DFT results

Li₂MnS₂ (lithium manganese sulfide) (Ibam) was studied in DFT-r2SCAN, where its max. atomic moment equals 3.96 μ_B, its μ_0M_s equals 0.00 T and its lowest energy among non-FM spin configurations, referenced to FM equals -224 meV per magnetic atom.
Mn₂F₇ (manganese fluoride) (P2₁/m) was studied in r2SCAN+rVV10, where its E_form equals -2.68 eV/atom.
Within r2SCAN+rVV10, CsNbCl₃ (cesium niobium chloride) (P-6m2) is found to have an average volume per atom of 27.1 Å3/atom.
When MgAl2S4 (Pnma) is measured, the band gap is 4.14 eV (single crystal, 300 K, optical energy gap). Within DFT-HSE06, MgAl2S4 (I-4) is found to have a calculated energy band gap of 4.44 eV.
Within DFT-r2SCAN, Na2PtO3 (Fddd) is found to have a volumetric mass density of 7.20 g/cc, an energy relative to competing phases of -108 meV/atom and a cohesive energy of the solid of 4.06 eV/atom.
Within r2SCAN+rVV10, Na₃Mn₂OsH₉ (sodium manganese osmium hydride) (R32) is found to have a calculated energy band gap of 1.77 eV.
CaInGe (calcium indium germanide) (P6₃/mmc) was studied in DFT-r2SCAN, where its magnetic moment per atom equals 0.00 μB/atom.
2H-LiTaS2 (P63/mmc) was studied in DFT-r2SCAN, where its volumetric mass density equals 6.65 g/cc, its energy relative to competing phases equals 40 meV/atom and its cohesive energy of the solid equals 5.27 eV/atom.
FeV(BO₃)₂ (R-3) was studied in r2SCAN+U, where its volumetric mass density equals 4.14 g/cc and its energy relative to competing phases equals 0 meV/atom.
Within an optimally tuned hybrid (PBE-based, with a spin-orbit correction), stephanite (Ag₅SbS₄) is found to have a calculated direct–fundamental bandgap difference (optimally tuned hybrid functional) of 0.00 eV.
LiEuGaS₃ (lithium europium gallium sulfide) (C2/m) was studied in DFT-r2SCAN (remark: the magnetic order is undecided), where its max. atomic moment equals 6.87 μ_B, its μ_0M_s equals 0.49 T and its lowest energy among non-FM spin configurations, referenced to FM equals 0.0 meV per magnetic atom.
Within r2SCAN+rVV10, NaInTe₂ (sodium indium telluride) (I-42d) is found to have a magnetic moment per atom of 0.00 μB/atom.
Co₄Mn₅S₈Cl₂ (P-4m2) was studied in r2SCAN+rVV10, where its E_form equals -0.88 eV/atom.
Within DFT-r2SCAN, LiYB₂C₆ (P-6m2) is found to have a magnetic moment per atom of 0.00 μB/atom.
Nb₂InC MAX phase was studied in DFT (LDA), where its E_form equals -0.52 eV/atom.
Within r2SCAN+rVV10, Mg₅CdAs₂P₂ (P3m1) is found to have an E_form of -0.65 eV/atom.
Within r2SCAN+rVV10, RbV₃Sb₅ (rubidium vanadium antimonide) (P6/mmm) is found to have a volumetric mass density of 5.93 g/cc, an energy relative to competing phases of 5 meV/atom, a cohesive energy of the solid of 3.61 eV/atom and a DOS at E_F of 0.33 per eV per atom.
Within r2SCAN+D4, BiCl₃ (bismuth chloride) (P2₁/m) is found to have an interlayer slip barrier per unit area of 4.57 meV Å⁻².
Ca2Rh5B4 (Fmmm) was studied in DFT-PBE, where its G equals 83 GPa and its E equals 211 GPa.
Rb₂O₂ (rubidium oxide) (Immm) was studied in DFT-HSE06, where its calculated energy band gap equals 3.47 eV.
Within r2SCAN+U, Cs₂NbVBr₆ (cesium niobium vanadium bromide) (P-3m1) is found to have an energy relative to competing phases of 45 meV/atom.
Within DFT-r2SCAN, Cs₂ZnCoO₄ (cesium zinc cobalt oxide) (I-4) is found to have an average volume per atom of 18.2 Å3/atom.
Within r2SCAN+rVV10, MnOF₃ (P4₂/mnm) (remark: the magnetic order is undecided) is found to have a max. atomic moment of 1.92 μ_B, a μ_0M_s of 0.41 T, an absolute spin polarisation at the Fermi level of 100 % and a lowest energy among non-FM spin configurations, referenced to FM of 3.1 meV per magnetic atom.
Within r2SCAN+U, Cs₂Rb₂V₃F₁₀ (cesium rubidium vanadium fluoride) (I4/mmm) is found to have a max. atomic moment of 2.31 μ_B, a μ_0M_s of 0.00 T and a lowest energy among non-FM spin configurations, referenced to FM of -24 meV per magnetic atom.
Within r2SCAN+rVV10, Rb₂W₃Mo₃Te₆ (rubidium tungsten molybdenum telluride) (P-6) is found to have an average volume per atom of 27.7 Å3/atom.
TlIr3S5 (C2/m) was studied in DFT-HSE06, where its calculated minimum direct band gap equals 1.28 eV.
La₃Ta₂N₆ (lanthanum tantalum nitride) (I4/mmm) was studied in DFT-PBE, where its bulk elastic modulus equals 162 GPa.
Measurements on LiAsO3 (C2/c) find a density of 3.66 g/cm³ (single crystal, pycnometry). Within DFT-r2SCAN, LiAsO₃ (R3c) (no spin) is found to have a volumetric mass density of 5.07 g/cc and a cohesive energy of the solid of 4.16 eV/atom.
ordered Hf₀.₇₅Zr₀.₂₅O₂ (Pm) was studied in DFT-r2SCAN, where its G equals 103 GPa and its E equals 272 GPa.
Within r2SCAN+D4, (SCl2)(POCl3) (P-1) is found to have a magnetic moment per atom of 0.00 μB/atom.
Within r2SCAN+rVV10, Y2GeCl2 (R-3m) is found to have an E_form of -1.96 eV/atom.
Within DFT-r2SCAN, CrNiSi (chromium nickel silicide) (Pnma) (no spin) is found to have a bulk elastic modulus of 229 GPa.